{"formula": "silver chromium titanium selenide (Ag2Cr2TiSe6)", "sg": "P-31m", "case": "(10-10)-oriented surface, 10.8 Å film", "xc": "HSEsol", "maximum local spin moment [μ_B]": 3.164}
{"formula": "calcium zirconium selenide (Ca6ZrSe8)", "sg": "Fm-3m", "case": "Ca(i) (q = 0), 30-atom cell", "xc": "TASK", "maximum local spin moment [μ_B]": 0.806}
{"formula": "BaO5SiZr", "sg": "C2/c", "case": "H(i) (q = 0), 32-atom cell", "xc": "TM", "remark": "doubtful: differences from other cells or methods may come from unequal k-meshes, smearings or other settings", "maximum local spin moment [μ_B]": 0.304}
{"formula": "niobium manganese arsenide (NbMnAs)", "sg": "P-62m", "case": "Mn(As) (q = 0) (next to 3 Mn and 6 Nb), 27-atom cell", "xc": "DFT (r2SCAN)", "remark": "not the ground state; doubtful", "maximum local spin moment [μ_B]": 3.486}
{"formula": "MgVO3", "sg": "Cmcm", "case": "(110) surface, 18.6 Å film", "xc": "DFT (LDA)", "maximum local spin moment [μ_B]": 0.959}
{"formula": "lanthanum iron aluminum oxide (La2FeAlO6)", "sg": "I4/m", "xc": "AM05", "remark": "not the ground state", "maximum local spin moment [μ_B]": 3.984}
{"formula": "NiMoO4 (nickel molybdate)", "sg": "Cmcm", "case": "(110)-oriented surface, 9.4 Å film", "xc": "r2SCAN+rVV10", "maximum local spin moment [μ_B]": 1.716}
{"formula": "Ca-Mn-Bi compound CaMn2Bi2", "sg": "P-3m1", "xc": "DFT-PBEsol", "maximum local spin moment [μ_B]": 3.920, "measured": "ordered moment = 3.85 μB (trigonal CaAl2Si2-type, for Mn, neutron diffraction)"}
{"formula": "calcium manganese bromide (Ca2MnBr6)", "sg": "C2/m", "case": "free-standing 2D crystal, 2 layers", "xc": "HSE12s", "maximum local spin moment [μ_B]": 4.718}
{"formula": "triclinic copper tungstate", "case": "Bi(Cu), 1 in 4", "xc": "DFT (r2SCAN)", "remark": "not the ground state", "maximum local spin moment [μ_B]": 0.531}
{"formula": "silver iron fluoride (AgFeF4)", "sg": "Cmcm", "xc": "DFT (r2SCAN)", "remark": "not the ground state", "maximum local spin moment [μ_B]": 4.146}
{"formula": "PH4Br", "sg": "P4/nmm", "case": "neutral H interstitial, 48-atom cell", "xc": "LDA+SOC", "remark": "doubtful: differences from other cells or methods may come from unequal k-meshes, smearings or other settings", "maximum local spin moment [μ_B]": 0.255}